r2SCAN meta-GGA run on Ba3P6O6N8 [P-3, No. 147] finished: V/N = 13.1 Å3/atom; vs observed: volume = 13.03 Å³/atom (297 K, diffraction)
r2SCAN meta-GGA run on Mg4In3Ga3 [I-43d] finished: In 5s PDOS at E_F (states/eV/In atom) = 0.13, In 5p PDOS at E_F (states/eV/In atom) = 0.28, Ga 4s PDOS at E_F (states/eV/Ga atom) = 0.12, Ga 4p PDOS at E_F (states/eV/Ga atom) = 0.27
r2SCAN meta-GGA run on KFeUS3 [Cmcm, No. 63] finished: V/N = 24.1 Å3/atom
r2SCAN meta-GGA run on Ta4Ir5 [I4/mmm, No. 139] finished: g(E_F) = 0.61 per eV per atom
r2SCAN meta-GGA run on Hf5Al2C3 [R-3m, No. 166] finished: V_zz at the Al nucleus = -5.14 ×10²¹ V/m², Al-site field-gradient asymmetry parameter = 0.00, absolute value of the nuclear quadrupole coupling constant of aluminum = 18.2 MHz, highest Al NQR frequency = 5.46 MHz
r2SCAN meta-GGA run on Y4Ru2In5 [P2/m, No. 10] finished: avg. Bader charge (Y) = 1.53 e, avg. Bader charge (Ru) = -1.58 e, avg. Bader charge (In) = -0.59 e
r2SCAN meta-GGA run on Na3Y2NpS6 [C2/m, No. 12] finished: VB1–VB2 splitting in the spin channel of the VBM = 0.02 eV
r2SCAN meta-GGA run on CrSbTe [P213, No. 198] finished: hole effective density of states (Nv) at 300 K = 7.7e+19 cm^-3, VB1–VB2 splitting in the spin channel of the VBM = 0.20 eV, magnitude of the VBM offset between spin channels = 0.03 eV